First-principles data

We ran PET-OMAD-S (machine-learned potential) on AgInC4N4 (P-43m) and found that its V/N is 25 A^3/atom. When Ba2O (P4/nmm) is calculated with DFT-r2SCAN, the lattice parameter along the a axis is 5.106 Å, the lattice parameter c is 9.601 Å, the theoretical density is 3.856 g/cc and the average nearest-neighbor distance is 2.527 Å. We ran DFT-r2SCAN on PtZnAu2 (I4/mmm) (remark: doubtful: the cell and its end members may not have kept one structure) and found that its PtAu3–PtZn3 mixing energy (P4/mmm endmembers as reference) is -155.4 meV per atom. We ran DFT-PBEsol on Cd2Y6Ga3Si (I4mm) and found that its V/N is 23 A^3/atom. We ran DFT-PBEsol on ordered Cd0.25Zn0.75S (Amm2) (-0.8% (001) biaxial strain) and found that its calculated smallest direct gap is 1.599 eV. Experiment gives Cd0.25Zn0.75S (alloy, P63mc) a band gap of 3.2 eV (film, optical absorption). We ran PET-OMat-S (machine-learned potential) on Heusler Co2MnGa (Fm-3m) and found that its V/N is 12 A^3/atom. We ran DFT-PBEsol on La2OTe2 (Ibam) (keeping the La2OSe2 lattice) and found that its DOS near EF (about ±0.2 eV) is 0.059 states/eV per atom. We ran MACE-MPA-0 (machine-learned potential) on IrNiGe4 (P4/mmm) and found that its GH is 30.29 GPa, its Hill Young's modulus EH is 84.09 GPa, its C11 is 156.2 GPa, its C12 is 103.1 GPa, its C13 is 105.3 GPa and its C33 is 195.1 GPa. When Nb3VAu4 (I4/mmm) is calculated with PET-OMat-S (machine-learned potential), the formation energy from the elements is -0.1 eV atom⁻¹. When IrSnSe4 (C2/m) (-1.6% (100) biaxial strain) is calculated with vdW-DF-cx, the DOS near EF (about ±0.2 eV) is 0.639 states/eV per atom, the elastic strain energy is 5.621 meV per atom and the average in-plane stress (tensile positive) is -2.291 GPa. When Sc2SeTe (R-3m) is calculated with MACE-MPA-0 (machine-learned potential), the V/N is 23 A^3/atom. When Au2GaAlO4 (Pmma) is calculated with DFT-PBEsol, the calculated electronic band gap is 0.3 eV.